DFT results

## W3GeSi5 (I4mm), (110) surface, 6.8 Å film
DFT (r2SCAN) results
workfunction: 4.32 eV

## scandium titanium ruthenium silicide Sc2TiRu3Si3 (Amm2, No. 38), (010) slab, 5.8 Å thin film
r2SCAN+rVV10 results
workfunction: 3.94 eV

## hafnium ruthenium silicide HfRuSi (Pnma, No. 62), (010) slab, 6.1 Å thin film
DFT (r2SCAN) results
workfunction: 4.45 eV

## ThPb3 intermetallic, (111) slab, ~11 Å thick
DFT (r2SCAN) results
workfunction: 3.66 eV

## iron aluminum germanide Fe3AlGe (R-3m, No. 166), (10-11) slab, 12.6 Å thin film
hybrid DFT (HSE06) results
remark: doubtful
workfunction: 4.34 eV

## gadolinium palladium silicide GdPd2Si (Pnma, No. 62), (100) slab, 11.0 Å thin film
DFT (r2SCAN) results
workfunction: 4.43 eV

## ZrRhGa intermetallic (P-62m, No. 189), (10-10) slab, 6.2 Å thin film
HSE12s results
workfunction: 3.81 eV

## Zr2TiVN4 (R3m), (11-20) surface, 6.2 Å film
DFT (r2SCAN) results
workfunction: 3.01 eV

## LaIr2PdAl4 intermetallic (R-3m, No. 166), (10-10) slab, 6.1 Å thin film
BLYP results
workfunction: 2.73 eV

## Hf2TaSSe5, neutral Hf vacancy defect (next to 2 S and 4 Se) in a sheet, cell size N_atoms = 27
HISS results
remark: doubtful
workfunction: 6.45 eV

## Sn5SSe4 (I4/mmm), (100) surface, 6.3 Å film
DFT-LDA results
remark: doubtful
workfunction: 4.45 eV

## ScPdGa intermetallic (Pnma, No. 62), (001) slab, 15.0 Å thin film
DFT-LDA results
workfunction: 4.73 eV

## FeRhAl2 intermetallic (P4/mmm, No. 123), (110) slab, 6.2 Å thin film
BEEF-vdW results
workfunction: 4.87 eV

## YSc2Ir3 intermetallic (P4/mmm, No. 123), (110) slab, 9.2 Å thin film
DFT-LDA results
workfunction: 3.68 eV

## Zr2PdGe2 (P4/mbm), (100) surface, 6.6 Å film
DFT (PBEsol) results
workfunction: 3.59 eV

## Mn4AuC2As (P-6m2, No. 187), (11-20) slab, 5.9 Å thin film
DFT (r2SCAN) results
workfunction: 4.43 eV

## Pd4Au4Bi intermetallic, (100) slab, ~9 Å thick, indexed on the ordered crystal's axes, outermost Au replaced by Cu
DFT (r2SCAN) results
workfunction: 4.51 eV

## barium cobalt boride BaCo2B2 (I4/mmm, No. 139), (100) slab, 12.6 Å thin film
r2SCAN+rVV10 results
workfunction: 3.49 eV

## titanium silicide Ti5Si (R32, No. 155), (10-10) slab, 5.7 Å thin film
DFT-LDA results
workfunction: 3.36 eV

## CuSe2 (copper diselenide) (P6_3/mmc, No. 194), (11-20) slab, 9.5 Å thin film
DFT (r2SCAN) results
workfunction: 5.28 eV

## Ti4Rh5Al intermetallic (P4/mmm, No. 123), (101) slab, 11.5 Å thin film
N12 results
workfunction: 3.48 eV

## MnP-type IrSi (Pnma), (110) surface, 9.8 Å film
vdW-DF-cx results
workfunction: 5.01 eV
measured: IrSi (Pnma): work function = 5.08 eV (photoemission in UHV)

## Mg2InBi (Pmmn), (100) surface, 8.0 Å film
r2SCAN+D4+SOC results
remark: doubtful: the k-mesh, or the interpolation on it, may be too coarse
workfunction: 3.62 eV

## ScPt, (110) film, about 14 Å thick, with Ir for the outermost Pt
GAM results
workfunction: 3.71 eV

## HfRhSi, (100) film, about 13 Å thick, with Zr for the outermost Hf
hybrid DFT (HSE06) results
workfunction: 2.58 eV

## Hf3Zr2Se10, V substituting for Zr in a sheet, 1 in 4
DFT (r2SCAN) results
workfunction: 5.95 eV

## Ag2GaAl4 intermetallic (R-3m, No. 166), (11-20) slab, 6.0 Å thin film
DFT (r2SCAN) results
workfunction: 4.35 eV

## Hf3TiS4Se4, Hf-site Nb (site 2 of 3) in a sheet, sublattice concentration 1/9
DFT (r2SCAN) results
workfunction: 5.38 eV

## MoP (molybdenum phosphide) (I4_1md, No. 109), (110) slab, 6.8 Å thin film
DFT (r2SCAN) results
workfunction: 4.32 eV

## WRh3Al2 intermetallic (P4/mmm, No. 123), (101) slab, 11.0 Å thin film
vdW-DF-cx results
workfunction: 3.92 eV

## calcium palladium nickel phosphide CaPdNiP2 (I-4m2, No. 119), (100) slab, 6.0 Å thin film
MS-B86bl results
workfunction: 3.72 eV

## Pt2CuAl (I4/mmm), (100) surface, 4.0 Å film
DFT (PBEsol) results
workfunction: 5.15 eV